DFT results

In₃GaSe₂S₂ in P3m1, (0001) plane strained biaxially by -3.6%, remaining dimensions unchanged / PBE+D3(BJ) / CBM effective mass: 0.14 mₑ
MnFe2CoPt2 in P2/m / PET-OMat-S (machine-learned potential) (remark: without LO-TO splitting) / top zone-centre optical mode: 262 1/cm
BaSnNb2O6 in P4/mmm, -2% biaxial strain in the (001) plane / PBEsol / volume: 12.9 Å³ per atom
L12 MnNi₃ in Pm3̄m / LDA / density of states within about 0.2 eV of the Fermi energy: 1.299 states/eV per atom / average Fermi velocity: 1.966 10⁵ m/s / DOS spin polarization near EF: 21.94 % / largest on-site spin moment: 2.764 Bohr magnetons; vs measured: ordered moment 3.2 μB (for Mn, ordered alloy)
TaO₂F in P4/mmm / WC / theoretical Eg^dir: 2.488 eV; vs measured: TaO2F (Pm-3m): optical gap 4.1 eV (powder, diffuse reflectance)
Al₅Co₂MnPtNi in Pm / PBEsol / volume: 12.1 Å³ per atom
TiZr₂SiO₈ in I4̄, constrained to the HfZr₂SiO₈ lattice / PBEsol / average nearest-neighbor distance ⟨dNN⟩: 1.834 angstrom / mean Ti-site bond distance (CN = 4): 1.863 angstrom
MoS₂, two-dimensional crystal / PBE / electron affinity χ: 4.25 eV
Ni2CoPd in P-6m2 / rSCAN (remark: doubtful: it includes the strain energy of another functional's geometry) / E_f: 0.07 eV/atom
ZrGeSi2O8 in P1 / PBE (remark: doubtful) / hole conductivity effective mass (directional harmonic mean): 8.335 mₑ
ZrP₂ in Pnma, uniaxially strained by -1% along [010] / MACE-MPA-0 (machine-learned potential) / E(ε) − E(0): 1.056 meV per atom / uniaxial stress (tension positive): -2.079 GPa
low cristobalite (SiO₂) / r2SCAN / theoretical Eg^dir: 6.214 eV; vs measured: SiO2 (P42/mnm): optical gap 8.75 eV (single crystal, 290 K, optical absorption threshold)
Mg₁₀Al₃Tl in Cm / PBEsol (remark: doubtful: it includes the strain energy of another functional's geometry) / E_f: -0.01 eV/atom
MnFe2 in P-3m1 / PET-OMat-S (machine-learned potential) / bulk modulus B0: 67 GPa
HfTiNb₂Si₄ in Pm, -1.5% (100) biaxial strain / PET-OMAD-S (machine-learned potential) / volume: 15.0 Å³ per atom
HfZr₃O₈ in C222, (001) plane strained biaxially by +2.25%, remaining dimensions unchanged / MACE-MPA-0 (machine-learned potential) / E(ε) − E(0): 15.02 meV per atom / average in-plane stress (σxx + σyy)/2 (tensile > 0): 6.970 GPa
Al2ScN3 in P3m1, +3% uniaxial strain along [1-100] / HSE03 / theoretical band-gap energy: 4.14 eV
C14 HfAl₂ in P6₃/mmc, (0001) plane strained biaxially by +3%, remaining dimensions unchanged / r2SCAN / average nearest-neighbor distance ⟨dNN⟩: 2.791 angstrom / shortest bond length from Hf to its first coordination sphere: 3.114 angstrom / largest Hf–ligand distance in the first coordination shell: 3.302 angstrom
NaCl-type ScP / PBE / E_f: -1.51 eV/atom; vs measured: formation enthalpy -343 kJ/mol (298 K, Knudsen effusion at 1767-2209 K)
PbSn₃S₄ in R3̄m / MACE-MPA-0 (machine-learned potential) / E_f: -0.44 eV/atom
Re in P6₃/mmc, uniaxially strained by +3% along [0001] / PBEsol (remark: without LO-TO splitting) / top zone-centre optical mode: 157 1/cm
Ba₃P in P6₃/mcm, pressurized to 4 GPa / r2SCAN+SOC / theoretical band-gap energy: 0.00 eV
ScGa₂AlO₆ in R3 / PBE0 / theoretical band-gap energy: 6.68 eV
InGaAl2Se6 in Cm, -1.2% biaxial strain in the (001) plane / r2SCAN / volume: 27.8 Å³ per atom